[DFT-LDA] Rh₆B₂Sn₅ in No. 189, substitutional carbon impurity at the boron site (site 1 of 2), 1 out of 4 (remark: doubtful: it includes the strain energy of another functional's geometry): ΔE_sub = 1.63 eV
[DFT (PBEsol)] rutile-type silicon dioxide, (110) slab, 14.8 Å thick layer: surface formation energy = 1.40 J/m^2 [observed: SiO2 (phase not stated): mean surface energy = 0.287 J/m²]
[DFT (PBEsol)] titanium, slab model of the (112̄0) surface, thickness ≈ 7 Å, Ni substituted for the outermost Ti: vacuum work function = 4.58 eV
[HSE06@PBE] 4H-carborundum, (101̄0) slab, d_slab = 8.0 Å, hydrogen termination: calculated energy gap = 3.77 eV [observed: bulk SiC (4H, P63mc): band gap = 3.26 eV (below 5 K)]
[DFT (PBEsol)] In3Al5N8 in Pm, neutral N vacancy (site 3 of 8), 32-atom cell (remark: doubtful): total magnetization of the cell = 0.500 μB, highest spin moment of any atom = 0.018 μB
[PBE+D3(BJ)] ordered Ga₀.₈Al₀.₂N in No. 82: calculated max. energy gap near E_F = 2.317 eV, calculated E_gap (HOMO-LUMO) = 2.317 eV [observed: Ga0.8Al0.2N (alloy, P63mc): band gap = 3.81 eV (film, photoluminescence peak)]
[vdW-DF-C09] CoPtGeSi in No. 99, (110) slab, 9.3 Å thick layer: DOS near E_F (about ±0.2 eV) = 0.669 states/eV per atom
[DFT (PBE)] β-wolfram, (111) slab, 8.4 Å thick layer: vacuum work function = 4.42 eV [observed: W (bcc, Im-3m): work function = 4.39 eV (single crystal, (111) face)]
[HSE06@PBE] ordered W₀.₅Mo₀.₅O₃ in No. 6, free-standing 2D crystal, 1-layer: calculated lowest direct band-gap energy E_dir = 3.709 eV
[PW91] TiCd in P4/nmm: DOS near E_F (about ±0.2 eV) = 0.587 states/eV per atom
[SevenNet-l3i5 (machine-learned potential)] Ge₂BiSb₃Te₈ in No. 6 (remark: doubtful: it includes the strain energy of another functional's geometry): formation energy per atom = -0.14 eV atom⁻¹
[PBE+D3(BJ)] MoW₃S₇Se in No. 156, substitutional antimony impurity at the sulfur site (site 3 of 7), 4.76% Sb doping (remark: doubtful): total magnetization of the cell = 0.219 μB, highest spin moment of any atom = 0.035 μB